Simulation summary

Calculations on ScTlS2 (R-3m) with DFT-HSE06 (remark: doubtful: it includes the strain energy of another functional's geometry) yield a formation energy of -1.52 eV/atom. Calculations on Mn6Ga2SnSi3 (Cmmm) with DFT-HSE06 (remark: doubtful: it relaxed to a cell whose proportions differ from the given one's by over 8%) yield an average volume per atom of 16.3 Å^3/atom. Calculations on GaAl3AsSb3 (P3m1) (+1.2% axial strain in the [0001] direction) with PBEsol+D3(BJ) yield a lowest Γ-point phonon frequency excluding acoustic modes (imaginary reported as negative) of 38.34 cm⁻¹. Calculations on MgS2 (Pa-3) with DFT-PBEsol yield a static dielectric constant of 9.3. With DFT-PBEsol, we obtain for FrCs4HBr4 (I4/m) (remark: without LO-TO splitting) a highest-frequency Γ mode without LO–TO splitting of 399 cm⁻¹. With DFT-HSE06, we obtain for Ir2NiCuAl4 (Cmmm) a lowest Γ-point phonon frequency excluding acoustic modes (imaginary reported as negative) of 70.67 cm⁻¹. Calculations on V2WMo (Fm-3m) (P = 3 GPa) with DFT-r2SCAN yield a computed energy band gap of 0.00 eV. With PBEsol+SOC, we obtain for LaYMn2Co2P4 (C222) an average DOS within approximately ±0.2 eV of the Fermi level of 0.461 states/eV per atom. With r2SCAN+rVV10, we obtain for Mn2CoAl (F-43m) ((110) in-plane biaxial strain of -3%) a computed energy band gap of 0.00 eV. With HISS, we obtain for Ba3FeBi2O9 (P-3m1) (shear strain of +4.5% between the [11-20] and [1-100] directions) a magnetic moment per atom of 0.31 μB/atom. Calculations on AgCuIn (I4mm) (under biaxial strain of -4.5% in the (100) plane, other dimensions fixed) with DFT-PBEsol yield an average DOS within approximately ±0.2 eV of the Fermi level of 0.231 states/eV per atom, an average Fermi velocity of 12.19 10⁵ m/s, a strain energy of 52.47 meV/atom and a mean in-plane stress σ_∥ (positive = tensile) of -12.95 GPa. Calculations on VP4 (C2/c) (-1.6% biaxial strain in the (100) plane) with PET-OMat-S (machine-learned potential) yield an average volume per atom of 15.4 Å^3/atom. With DFT-PBEsol, we obtain for Hg2STe (Pmn21) (at 1.5 GPa) an average volume per atom of 28.7 Å^3/atom. Calculations on monoclinic As2Te3 ((001) in-plane biaxial strain of +1%) with rVV10 yield a computed energy band gap of 0.30 eV. As measured, unstrained As2Te3 (monoclinic, C2/m) has a band gap of 1.0 eV (0 K). With DFT-r2SCAN, we obtain for YNbO4 (Cmcm) an average volume per atom of 16.2 Å^3/atom. Measurements on YNbO4 (C2/c) find a volume of 12.22 Å³/atom (diffraction). Calculations on LuO2 (Immm) with DFT-PBEsol yield an average volume per atom of 12.5 Å^3/atom.